Calculated properties

| Formula | Symmetry | Case | Method | Theoretical energy gap [eV] | lab value |
|---|---|---|---|---|---|
| Mg2CdS3 | Cc | - | HSE06 | 3.6 | - |
| half-Heusler lithium zinc antimonide | - | - | DD-r2SCANH | 1.5 | - |
| Sb2Ga2AlN5 | R3m | - | HSE06 | 0.0 | - |
| TiZr2 | I4/mmm | with the lattice vectors of HfZr2 | HSE06 | 0.0 | - |
| NbP2 | P6/mmm | - | LDA | 0.0 | - |
| alpha-vanadium pentoxide | - | (001) plane strained biaxially by -1% | PBE0 | 4.3 | unstrained V2O5 (Pmmn): optical gap 2.31 eV (powder, diffuse reflectance) |
| RuTiAl | I4mm | strained +4.5% in shear between [110] and [001] | LAK | 0.0 | - |
| BaSrCu3O5 | Amm2 | (001) plane strained biaxially by -1% | HSE06 | 0.0 | - |
| FeCoNi2 | P4/mmm | (001) plane strained biaxially by +1% | PBEsol | 0.0 | - |
| VNbCN | P4/nmm | - | vdW-DF-C09 | 0.0 | - |
| LaW2Si2C | P4/mmm | - | rVV10 | 0.0 | - |
| anatase-type TaNO | - | - | WC | 1.5 | TaNO (P21/c): band gap 2.5 eV |
| Lu3ScB8 | P6/mmm | (11-20) plane strained biaxially by -1% | r2SCAN+SOC | 0.0 | - |
| SrCaSSe | R3m | - | sX-LDA | 2.7 | - |
| TaSi5C6 | P3m1 | - | mTASK | 0.0 | - |
| ordered Ga0.25Al0.75As | P-3m1 | - | optB88-vdW | 0.0 | Ga0.25Al0.75As (alloy, F-43m): band gap 2.0 eV (300 K, indirect, Schottky barrier photoresponse) |
| Cs3KLi4O4 | P1 | - | GW (G0W0@r2SCAN) | 3.1 | - |
| manganese aluminum boride MAB phase | Cmmm | (001) plane strained biaxially by +2% | HSEsol | 0.0 | unstrained Mn2AlB2 (Cmmm): band gap 0 eV (metallic, no gap) |
| BaCF | C2/m | +2.4% biaxial strain in the (001) plane | WC | 3.1 | - |
| Hf2Sn | Cmmm | (100) plane strained biaxially by +2%, remaining dimensions unchanged | HSE06 | 0.0 | - |
| LaAu4Sn | P6/mmm | - | HSEsol | 0.0 | - |
| Co3CuAl2 | P4mm | (001) plane strained biaxially by +3% | PBEsol+SOC | 0.0 | - |
| In2GaAl2N5 | I-4m2 | - | r2SCAN | 1.4 | - |
| MgTi5 | P-6m2 | at 10 GPa | r2SCAN | 0.0 | - |